Simulation summary

Compound  Space group  System  Theory  Remark  Highest Γ-point phonon frequency [cm^-1]  expt.
InMo2O8Rb  P-3m1  -  DFT-PBEsol  without LO-TO splitting  967  -
O2Si  P6322  +3.38% shear, axes [11-20] and [1-100]  r2SCAN+D4  without LO-TO splitting  1249  unstrained O2Si (P42/mnm): highest zone-centre phonon = 966.2 cm⁻¹ (Raman)
Al2NP  P3m1  (0001) biaxial strain, ε = +1%  DFT (r2SCAN)  without LO-TO splitting  753  -
Al5PAsSb3  Imm2  -  r2SCAN+D3(BJ)  without LO-TO splitting  400  -
Cs2YbCl4  I4/mmm  -0.75% biaxial strain in the (001) plane  hybrid DFT (HSE06)  without LO-TO splitting  240  -
Ga4N2AsSb  Pmm2  -  DFT-PBEsol  without LO-TO splitting  606  -
CdSSe2Sn3Te  Amm2  -  DFT (r2SCAN)  without LO-TO splitting  196  -
Al3Ga2Ta  P-4m2  -  DFT-PBEsol  without LO-TO splitting  325  -
Pd3Pt  R-3m  -  EAM (force field)  without LO-TO splitting  208  -
Pt5Zn  Cmmm  -  hybrid DFT (HSE06)  without LO-TO splitting  196  -
FeNbV  Imma  constrained to the NbMnFe lattice  MACE-MPA-0 (machine-learned potential)  without LO-TO splitting  349  -
Cu6BSn2  Fm-3m  -  HSE12  without LO-TO splitting  493  -